r2SCAN+SOC predicts that a (10-11)-oriented Zr5C4 surface [R-3m, #166] (11.5 Å thick layer) (remark: doubtful: it includes the strain energy of another functional's geometry) has a surface energy per unit area of 3.2 J m⁻². HSE predicts that Ta8CuN9 [R3m, #160] (middle pair) has a density of states within about 0.4 eV of the Fermi energy of 0.190 states/eV per atom. r²SCAN gives S(Cl) in MgO8Cl2 [P21/c, #14] (site fraction 1/8) a cell parameter a of 4.884 Å, a cell length b of 8.469 Å, a c of 7.884 Å, an average bond length at the dopant site (4 nearest neighbors) of 1.472 Å and a change in average atomic volume of 0.520 %. TASK gives Mg2Cd2STe3 [Cm, #8] a calculated VBM–CBM gap of 2.8 eV. HSE predicts that CdGa2Se2Te2 [P1, #1] has a calculated max. energy gap near EF of 2.028 eV and a calculated E_gap (HOMO-LUMO) of 2.028 eV. HSE predicts that a (10-10)-oriented Sc2S3 surface [R-3c, #167] (3.7 Å thick layer) has a calculated VBM–CBM gap of 3.5 eV. Measurements on bulk Sc2S3 (Fddd) find a band gap of 2.53 eV (powder, diffuse reflection spectroscopy). r²SCAN gives In5GaP4Sb2 [Cm, #8] a ρ of 5.069 g cm⁻³, an average nearest-neighbour interatomic distance of 2.546 Å, a cell parameter a of 15.90 Å, a cell length b of 4.253 Å, a c of 10.18 Å and an interaxial angle β in the conventional cell of 105.9 °. GGA-PBEsol gives the (101) surface of Hf3Ge2 [P4/mbm] (9.7 Å film) a density of states within about 0.2 eV of the Fermi energy of 0.832 states/eV per atom. HSE gives FrAlPo2 [C2/c] a shortest interatomic contact of 2.719 Å. HISS predicts that a (11-20)-oriented B4PAsSb2 surface [R3m, #160] (8.7 Å thick layer) has an EA of 4.3 eV. HSE predicts that V(Si)⁰ (next to 3 Ge and 1 Si) in Ge3Si5 [I-42m, #121] (supercell size: 64 atoms) has a max. atomic spin moment ms of 0.213 μ_B. r²SCAN predicts that Ba8RhAu4 [R-3m, #166] has a density of states within about 0.4 eV of the Fermi energy of 0.717 states/eV per atom. GGA-PBEsol gives a (100)-oriented V2Sn surface [I4/mmm, #139] (8.1 Å thick layer) a calculated VBM–CBM gap of 0.0 eV. r²SCAN gives TiCo2Ge [Fm-3m, #225] a net magnetic moment μ of 0.5 μB per atom. In experiments on it, the saturation moment per atom is 0.485 μB (L2_1 Heusler, 5 K, SQUID magnetometry). PET-OMat-S (machine-learned potential) predicts that a (110)-oriented ScIrCoGa surface [F-43m, #216] (8.6 Å thick layer) has a surface energy per unit area of 1.6 J m⁻². GGA-PBEsol gives Ba3Zn4Ge2 [C2/m] an incompressibility of 42 GPa.